HSE gives P-site Si (SiP) (next to 1 Al and 3 In) in rhombohedral InAl3P2As2 (No. 160) (site fraction 1/8) (remark: doubtful) a computed width of the largest electronic gap close to EF of 1.248 eV, a net spin magnetic moment per cell of 0.000 μ_B and a maximum site-projected spin moment of 0.000 μ_B.
HSE gives a neutral O monovacancy (VO) (site 4 of 4) in orthorhombic TiI2O7 (No. 36) (40-atom supercell) a computed width of the largest electronic gap close to EF of 3.228 eV and a computed highest occupied to lowest unoccupied eigenvalue gap of 3.228 eV.
HSE gives a neutral Ag self-interstitial (Ag_{i}) in tetragonal Fr2AgAuCl6 (No. 139) (30-atom supercell) (remark: doubtful: the moment doesn't fit the electron count, so bands are partly filled on this k-mesh) a computed width of the largest electronic gap close to EF of 1.707 eV, a computed highest occupied to lowest unoccupied eigenvalue gap of 0.000 eV, a net spin magnetic moment per cell of 0.591 μ_B and a maximum site-projected spin moment of 0.167 μ_B.
HSE gives O-site Br (BrO) (6-fold site) in tetragonal perovskite SrHfO3 (site fraction 1/18) a computed width of the largest electronic gap close to EF of 5.385 eV and a computed highest occupied to lowest unoccupied eigenvalue gap of 0.000 eV. Measurements on undoped SrHfO3 (cubic perovskite, Pm-3m) find a band gap of 6.1 eV.
TASK gives monoclinic In2Ga2P3As (No. 8) a computed width of the largest electronic gap close to EF of 1.448 eV and a computed highest occupied to lowest unoccupied eigenvalue gap of 1.448 eV.
vdW-DF gives In-site Sb (SbIn) in tetragonal AgInTe2 (No. 122) (site fraction 1/10) a computed width of the largest electronic gap close to EF of 0.447 eV and a computed highest occupied to lowest unoccupied eigenvalue gap of 0.447 eV. Experimentally, undoped AgInTe2 (I-42d) has a band gap of 0.96 eV.
HSE gives Cd substituting for Ag in RbK2Ag3Sb2 (R-3m) (1 in 12) a computed width of the largest electronic gap close to EF of 1.577 eV and a computed highest occupied to lowest unoccupied eigenvalue gap of 0.000 eV.
optB88-vdW gives orthorhombic HfTi3O8 (No. 71) a computed width of the largest electronic gap close to EF of 1.963 eV and a computed highest occupied to lowest unoccupied eigenvalue gap of 1.963 eV.
DSH gives a neutral O monovacancy (VO) in rhombohedral Y3NO3 (No. 166) (28-atom supercell) a computed width of the largest electronic gap close to EF of 2.403 eV and a computed highest occupied to lowest unoccupied eigenvalue gap of 2.403 eV.
HSE predicts that Pb substituting for Sn in Be2Sn2PAs3 (C2) (25% Pb) has a computed width of the largest electronic gap close to EF of 0.755 eV and a computed highest occupied to lowest unoccupied eigenvalue gap of 0.755 eV.
MVS predicts that Zn3S2Te (R3m) has a computed width of the largest electronic gap close to EF of 1.519 eV and a computed highest occupied to lowest unoccupied eigenvalue gap of 1.519 eV.
SCAN predicts that Br substituting for N in CuCNS (P63mc) (1 in 8) has a computed width of the largest electronic gap close to EF of 1.098 eV and a computed highest occupied to lowest unoccupied eigenvalue gap of 1.098 eV. Experiment gives undoped CuCNS (P63mc) a band gap of 3.6 eV.
HSE predicts that O-site P (PO) (next to 4 Ta) in trigonal Mg3Ta6O11 (No. 164) (site fraction 1/22) has a computed width of the largest electronic gap close to EF of 0.519 eV and a computed highest occupied to lowest unoccupied eigenvalue gap of 0.000 eV.
GGA-PBEsol predicts that a sheet of In8Te2Se3S3 has a computed width of the largest electronic gap close to EF of 1.168 eV and a computed highest occupied to lowest unoccupied eigenvalue gap of 1.168 eV.
r2SCAN0 predicts that orthorhombic AgCu2PS4 (No. 31) has a computed width of the largest electronic gap close to EF of 3.522 eV and a computed highest occupied to lowest unoccupied eigenvalue gap of 3.522 eV.
TM predicts that Ga-site Si (SiGa) (next to 4 As) in rhombohedral Ga2Al4As5Sb (No. 146) (site fraction 1/8) has a computed width of the largest electronic gap close to EF of 0.826 eV and a computed highest occupied to lowest unoccupied eigenvalue gap of 0.000 eV.
HSE gives tetragonal Mg23ScB8N24 (No. 139) a computed width of the largest electronic gap close to EF of 1.141 eV and a computed highest occupied to lowest unoccupied eigenvalue gap of 0.000 eV.
HSE predicts that a neutral In monovacancy (VIn) (site 2 of 2) in monoclinic CsRbIn2O2 (No. 8) (36-atom supercell) has a computed width of the largest electronic gap close to EF of 1.102 eV and a computed highest occupied to lowest unoccupied eigenvalue gap of 0.000 eV.
mBEEF gives γ-Ni2SiO4 a computed width of the largest electronic gap close to EF of 2.233 eV and a computed highest occupied to lowest unoccupied eigenvalue gap of 2.233 eV.
HSE gives a neutral He interstitial defect (He_{i}) in trigonal BaInVF6 (No. 156) (27-atom supercell) a computed width of the largest electronic gap close to EF of 3.092 eV, a computed highest occupied to lowest unoccupied eigenvalue gap of 3.092 eV, a net spin magnetic moment per cell of 6 μ_B and a maximum site-projected spin moment of 1.649 μ_B.
r²SCAN predicts that vanadium-site Ge (Ge_{V}) in cubic AlVO4 (No. 216) (site fraction 1/4) has a computed width of the largest electronic gap close to EF of 3.467 eV and a computed highest occupied to lowest unoccupied eigenvalue gap of 0.000 eV.
evGW0@r2SCAN predicts that Al-site Cr (CrAl) in rhombohedral BiAlO3 (site fraction 1/8) has a computed width of the largest electronic gap close to EF of 3.213 eV and a computed highest occupied to lowest unoccupied eigenvalue gap of 3.213 eV.
r²SCAN predicts that orthorhombic B3N2P (No. 21) has a computed width of the largest electronic gap close to EF of 1.674 eV and a computed highest occupied to lowest unoccupied eigenvalue gap of 1.674 eV.
DD-PBE0 gives S-site Te (TeS) (site 3 of 3) in wurtz-stannite Cu2HgSiS4 (site fraction 1/16) a computed width of the largest electronic gap close to EF of 1.402 eV and a computed highest occupied to lowest unoccupied eigenvalue gap of 1.402 eV.
PBEsol+D3(BJ) predicts that rhombohedral Bi2Se3 (No. 166) has a computed width of the largest electronic gap close to EF of 0.275 eV and a computed highest occupied to lowest unoccupied eigenvalue gap of 0.275 eV. In the lab, it shows a band gap of 0.27 eV (tetradymite, 298 K).
HSE predicts that Sn-site Ge (GeSn) in orthorhombic TlSn2Br5 (No. 69) (site fraction 1/8) (remark: doubtful: the cells may differ in a second way, such as a distortion that only some of them made, so their differences needn't come from the stated change) has a computed width of the largest electronic gap close to EF of 3.255 eV and a computed highest occupied to lowest unoccupied eigenvalue gap of 3.255 eV.
HSEsol gives monoclinic La2BiO5 (No. 5) a computed width of the largest electronic gap close to EF of 2.143 eV and a computed highest occupied to lowest unoccupied eigenvalue gap of 2.143 eV.
optB88-vdW predicts that Se-site As (AsSe) in a sheet of GeSSe (5.56% As doping) has a computed width of the largest electronic gap close to EF of 0.468 eV and a computed highest occupied to lowest unoccupied eigenvalue gap of 0.000 eV.
TPSSh gives I-site Br (BrI) in rhombohedral IrTe6I3 (No. 167) (site fraction 1/12) a computed width of the largest electronic gap close to EF of 1.486 eV and a computed highest occupied to lowest unoccupied eigenvalue gap of 1.486 eV.
GGA-PBEsol gives a neutral Hf monovacancy (VHf) in rhombohedral MgHfO3 (No. 148) (40-atom supercell) a computed width of the largest electronic gap close to EF of 4.349 eV and a computed highest occupied to lowest unoccupied eigenvalue gap of 0.000 eV.
DFT-LDA predicts that wolframite-type GaTaO4 (P2/c) has a computed width of the largest electronic gap close to EF of 3.437 eV and a computed highest occupied to lowest unoccupied eigenvalue gap of 3.437 eV. In experiments on it, the band gap is 4.61 eV (powder, diffuse reflectance).
B1WC gives Mo-site Ca (CaMo) in wolframite-type NiMoO4 (12.5% Ca doping) (remark: not the ground state) a computed width of the largest electronic gap close to EF of 1.539 eV, a computed highest occupied to lowest unoccupied eigenvalue gap of 1.539 eV, a net spin magnetic moment per cell of 12 μ_B and a maximum site-projected spin moment of 1.638 μ_B. As measured, undoped NiMoO4 (P2/c) has a band gap of 1.7 eV (polycrystal, 295 K, optical reflectance edge).